Calculated properties

We ran r2SCAN meta-GGA on Sr$_{4}$AlNbO$_{8}$ (P2$_{1}$/c) and found that its elastic constant C$_{11}$ is 173 GPa, its elastic constant C$_{12}$ is 69.2 GPa, its elastic constant C$_{13}$ is 58.9 GPa, its elastic constant C$_{22}$ is 150 GPa, its elastic constant C$_{23}$ is 72.8 GPa and its elastic constant C$_{33}$ is 157 GPa.
When Ag3Au7Sn2 (P2/m) is calculated with r2SCAN meta-GGA, the avg. Bader vol. (Ag) is 17.0 Å^3, the avg. Bader vol. (Au) is 20.9 Å^3 and the avg. Bader vol. (Sn) is 20.3 Å^3.
We ran r²SCAN+rVV10 on C9H10BrIO (P-1) and found that its number of electrons in occupied 5p states per I atom is 3.9, its barycentre of the filled part of the I 5p band referenced to the valence band edge E$_{v}$ is -3.39 eV, its number of electrons in occupied 4p states per Br atom is 5.4 and its barycentre of the filled part of the Br 4p band referenced to the valence band edge E$_{v}$ is -1.43 eV.
When Ca4PdPt2Ag (R-3m) is calculated with r2SCAN meta-GGA, the mean ε2 over 800–2500 nm (interband only, no Drude term) is 32.
When Y$_{2}$AgS (Cmcm) is calculated with r2SCAN meta-GGA, the elastic constant C$_{11}$ is 117 GPa, the elastic constant C$_{12}$ is 46.1 GPa, the elastic constant C$_{13}$ is 76.0 GPa, the elastic constant C$_{22}$ is 148 GPa, the elastic constant C$_{23}$ is 55.4 GPa and the elastic constant C$_{33}$ is 123 GPa.
We ran r²SCAN shifted to the HSE06 gap on Ag$_{2}$Sc$_{2}$ZrS$_{6}$ (P$\bar{3}$1m) and found that its zero-frequency electronic refractive index is 2.87, its optical permittivity ε$_{opt}$ is 8.26, its index of refraction n for 589 nm light is 3.60, its long-wavelength birefringence is 0.018, its Δn at 589 nm is 0.255 and its direct optical absorption onset E$_{onset}$ at 1 μm⁻¹ is 2.14 eV.
We ran r2SCAN meta-GGA on Sr3ScTi2O9 (P-3m1) and found that its density of states at the Fermi energy is 0.28 per eV per atom.
We ran r²SCAN+U on Ca$_{3}$LuTi$_{4}$O$_{12}$ (Pm) and found that its nearest-neighbour Ti–O distance is 1.95 Å, its nearest-neighbour Lu–O distance is 2.22 Å and its nearest-neighbour Ca–O distance is 2.31 Å.
When La$_{2}$YGa$_{4}$ (Immm) is calculated with r2SCAN meta-GGA, the nearest-neighbour Ga–Ga distance is 2.41 Å, the nearest-neighbour La–Ga distance is 3.18 Å and the nearest-neighbour Y–Ga distance is 3.26 Å.
When Rb2HfS4 (Pbca) is calculated with r²SCAN+rVV10, the m*$_{h}$,a is 0.40 m₀ and the hole effective mass along [001] is 28 m₀.
When VTc$_{2}$O$_{9}$ (Cmc2$_{1}$) is calculated with r²SCAN+rVV10 shifted to the HSE06 gap, the theoretical optical absorption onset relative to E$_{g}$ is 0.00 eV, the direct optical absorption onset E$_{onset}$ at 10 μm⁻¹ is 2.20 eV, the coefficient of direct absorption for 589 nm light is 0.00 per μm and the limiting efficiency of a 0.5-micrometre-thick solar cell based on the direct absorption spectrum is 18.3 %.
When Sc$_{3}$Mg$_{2}$Cu (P4/mmm) is calculated with r2SCAN meta-GGA, the unscreened Drude ħω_p is 3.80 eV, the minimum Drude plasma frequency over polarization directions is 3.22 eV, the lowest volume plasmon energy E$_{p}$ is 12.27 eV, the plasmonic figure of merit −ε′/ε″ at 633 nm is 0.45, the solar absorptance of an opaque sample is 40 % and the daylight transmission at 10 nm thickness is 36 %.
We ran r2SCAN meta-GGA on argyrodite Cu$_{7}$PSe$_{6}$ (P2$_{1}$3) and found that its cell volume per atom is 18.2 Å3/atom. As measured, Cu7PSe6 (Pna21) has a volume of 18.37 Å³/atom (diffraction).
We ran r2SCAN meta-GGA on Ta$_{5}$Nb$_{4}$Rh$_{2}$ (C2/m) and found that its elastic constant C$_{11}$ is 308 GPa, its elastic constant C$_{12}$ is 177 GPa, its elastic constant C$_{13}$ is 153 GPa, its elastic constant C$_{22}$ is 309 GPa, its elastic constant C$_{23}$ is 151 GPa and its elastic constant C$_{33}$ is 325 GPa.
We ran HSE06 hybrid DFT on Ca$_{3}$CoRhO$_{6}$ (C2/c) and found that its theoretical smallest direct band-gap energy E$_{g}$,dir is 1.53 eV.
We ran r2SCAN meta-GGA on MgSc3Hf2N6 (C2/m) and found that its bulk modulus is 224 GPa.